At the DFT (PBE) level, Ta$_2$Si [I4/mcm] (NM calculation) shows a heat of formation of -0.56 eV atom⁻¹. In experiments on Ta2Si (tetragonal, I4/mcm), the formation enthalpy is -30.7 kcal/mol. According to DFT (PBE), Rb$_2$ZnOS [Cmc2$_1$] has a heat of formation of -1.12 eV atom⁻¹. At the r²SCAN+U level, FeGaCl6 [P2/c] shows a heat of formation of -1.16 eV atom⁻¹. At the r2SCAN meta-GGA level, TlBC$_4$N$_4$ [I4$_1$/a] shows a heat of formation of 0.21 eV atom⁻¹. According to DFT (PBE), CaNi2Rh [R-3m] has a heat of formation of -0.20 eV atom⁻¹. According to DFT (PBE), ordered GdMg$_{0.5}$Zn$_{0.5}$ [P4/mmm] has a heat of formation of -0.23 eV atom⁻¹. At the r2SCAN meta-GGA level, RbNaZrF$_6$ [Immm] shows a heat of formation of -3.64 eV atom⁻¹. According to r2SCAN meta-GGA, La3Ni7B2 [R-3m] has a heat of formation of -0.36 eV atom⁻¹. At the r²SCAN+rVV10 level, GdAsO$_4$ [Cmcm] shows a heat of formation of -2.58 eV atom⁻¹. According to DFT (PBE), NaCu$_3$O$_4$ [Pm-3n] has a heat of formation of -0.75 eV atom⁻¹. At the r2SCAN meta-GGA level, Fe$_4$IrPtSi$_2$ [P-4m2] shows a heat of formation of -0.35 eV atom⁻¹. According to HSE06 hybrid DFT, LuOCl [Pmmn] has a heat of formation of -3.18 eV atom⁻¹. Measurements on LuOCl (R-3m) find a formation enthalpy of -981 kJ/mol (powder, 298 K, oxide melt drop solution calorimetry). According to DFT (PBE), Ho$_3$Pd$_4$Si$_4$ [Immm] has a heat of formation of -0.95 eV atom⁻¹. According to r2SCAN meta-GGA, Li$_2$Fe(SO$_4$)$_2$ [C2] has a heat of formation of -1.72 eV atom⁻¹. According to r²SCAN+U, CaLuCrO4 [Pc] has a heat of formation of -3.19 eV atom⁻¹. According to r²SCAN+U, Sr$_2$NiIrO$_6$ [C2/m] has a heat of formation of -2.01 eV atom⁻¹. According to r2SCAN meta-GGA, K$_2$UTcO$_6$ [Fm-3m] has a heat of formation of -2.52 eV atom⁻¹. At the DFT (PBE) level, Y$_3$Pt$_7$Be$_2$ [R-3m] shows a heat of formation of -1.04 eV atom⁻¹. According to DFT (PBE), AlVO$_3$ [C2/m] has a heat of formation of -2.55 eV atom⁻¹. At the r²SCAN+U level, UO$_2$Cl$_2$ [I4$_1$22] shows a heat of formation of -2.46 eV atom⁻¹. In the lab, UO2Cl2 (Pnma) shows a formation enthalpy of -1243.6 kJ/mol, or -2.5778 eV/atom (single crystal, 298.15 K, solution calorimetry). At the r²SCAN+rVV10 level, Cs$_2$NaGaI$_6$ [Fm-3m] shows a heat of formation of -1.18 eV atom⁻¹. At the r²SCAN+U level, LiLaVO$_4$ [P4/nmm] shows a heat of formation of -2.97 eV atom⁻¹. At the r²SCAN+rVV10 level, KAg$_2$BS$_3$ [Imm2] shows a heat of formation of -0.58 eV atom⁻¹. According to r2SCAN meta-GGA, Eu$_2$O$_2$(SO$_4$) [C2/c] has a heat of formation of -2.57 eV atom⁻¹. According to r2SCAN meta-GGA, AcF$_3$ [P6$_3$/mmc] has a heat of formation of -4.57 eV atom⁻¹. According to r2SCAN meta-GGA, RbGe$_2$ [P6$_3$/mmc] has a heat of formation of -0.12 eV atom⁻¹. According to DFT (PBE), Li$_2$GeO$_3$ [Cmc2$_1$] has a heat of formation of -1.97 eV atom⁻¹. According to r2SCAN meta-GGA, WReB8 [Pmmm] has a heat of formation of -0.11 eV atom⁻¹. According to r²SCAN+U, MnPd$_2$F$_6$ [Pnnm] has a heat of formation of -1.94 eV atom⁻¹. At the r2SCAN meta-GGA level, CsLaCu$_2$S$_4$ [Pc] shows a heat of formation of -1.14 eV atom⁻¹. According to DFT (PBEsol), Zr2ReH6 [I4/mmm] has a heat of formation of -0.37 eV atom⁻¹. At the r2SCAN meta-GGA level, In$_2$Si$_2$O$_7$ [C2/m] shows a heat of formation of -2.51 eV atom⁻¹.